## GaIn3Se2Te2 (P3m1, #156), +3% biaxial strain in the (0001) plane
PBE+D3(BJ) results
a: 4.253 Å
length of lattice vector c: 16.32 Å
ρ: 5.374 g cm⁻³
mean NN distance: 2.710 Å
distance from gallium to the closest atom in its first coordination shell: 2.626 Å
distance from gallium to the furthest atom in its first coordination sphere: 2.731 Å

## Cr2N5Nb3 (C2/m, #12), +3.6% biaxial strain in the (100) plane
r2SCAN meta-GGA results
magnetization M: 0.6 μB per atom

## AsGa3NP (Cm, #8), +1% biaxial strain in the (001) plane
DFT (PBEsol) results
calculated bandgap energy: 0.0 eV

## cubic gallium phosphide
GFN1-xTB (tight binding) results
modulus of rigidity (Hill average): 39.73 GPa
Young's modulus (Voigt–Reuss–Hill average): 99.88 GPa
C11: 105.5 GPa
C12: 50.00 GPa
C44: 50.54 GPa
Poisson's ratio from the Hill-averaged bulk and shear moduli: 0.257
expt.: shear modulus 56.5 GPa, Young's modulus 140 GPa, C11 141.2 GPa (zincblende, single crystal, 300 K, n-type, 1-8e16 cm-3), C12 62.5 GPa (cubic, single crystal), C44 70.3 GPa (quoted from Yogurtcu et al. 1981), Poisson's ratio 0.31 (single crystal)

## In4NP3 (P-43m, #215), +0.8% biaxial strain in the (001) plane
DFT (PBE) results
ρ: 4.963 g cm⁻³
mean NN distance: 2.386 Å
distance from indium to the closest atom in its first coordination shell: 2.280 Å
distance from indium to the furthest atom in its first coordination sphere: 2.565 Å
out-of-plane strain ε⊥ for the (001) orientation: -0.892 %

## GeSiO4 (C2), -0.75% biaxial strain in the (001) plane
DFT (PBE) results
total energy per atom referenced to zero strain: 0.645 meV/atom
average in-plane stress (tensile positive): -0.533 GPa

## IrLi2Zn (F-43m, #216)
PET-OMAD-S (machine-learned potential) results
lowest Γ-point phonon frequency excluding acoustic modes (imaginary reported as negative): 170.4 1/cm

## K2NbO6Ta (Fm-3m, #225)
DFT (PBEsol) results
ρ: 5.864 g cm⁻³
mean NN distance: 2.158 Å
a: 7.976 Å
average distance from the K site to its 12 nearest neighbors: 2.820 Å

## SSe6TeW4 (Cm, #8), -0.75% biaxial strain in the (100) plane
PET-OMat-S+D3(BJ) (machine-learned potential) results
total energy per atom referenced to zero strain: 1.516 meV/atom
average in-plane stress (tensile positive): -1.630 GPa

## AgLa3S7Sn (P63, #173), on the lattice of La3AgGeS7
HSE06@PBE results
calculated bandgap energy: 3.2 eV

## ordered Sn0.5Si0.5O2 (C2, #5), +2% uniaxial strain along [100], other dimensions held
PET-OMat-S (machine-learned potential) results
total energy per atom referenced to zero strain: 0.919 meV/atom
stress along the uniaxial loading direction (positive for tension): 0.772 GPa

## CCr3Hf2N4 (R-3m, #166)
SevenNet-l3i5 (machine-learned potential) results
modulus of rigidity (Hill average): 98.73 GPa
Young's modulus (Voigt–Reuss–Hill average): 265.6 GPa
C11: 415.8 GPa
C12: 253.8 GPa
C13: 200.3 GPa
C33: 427.8 GPa

## HgMnSSe (R3m, #160)
AM05 results
remark: doubtful: it relaxed to a cell whose proportions differ from the given one's by over 8%
magnetization M: 0.7 μB per atom

## cobalt monosilicide (P63/mmc, #194)
GFN1-xTB (tight binding) results
average volume per atom: 13 A^3/atom

## normal spinel magnesium orthostannate
MACE-MPA-0 (machine-learned potential) results
remark: without LO-TO splitting
maximum zone-center phonon frequency (no LO-TO splitting): 673 1/cm

## Ag2HgNi (C2/m, #12), +1.6% biaxial strain in the (100) plane, other dimensions held
DFT (PBE) results
mean NN distance: 2.753 Å
distance from mercury to the closest atom in its first coordination shell: 2.845 Å
distance from mercury to the furthest atom in its first coordination sphere: 3.032 Å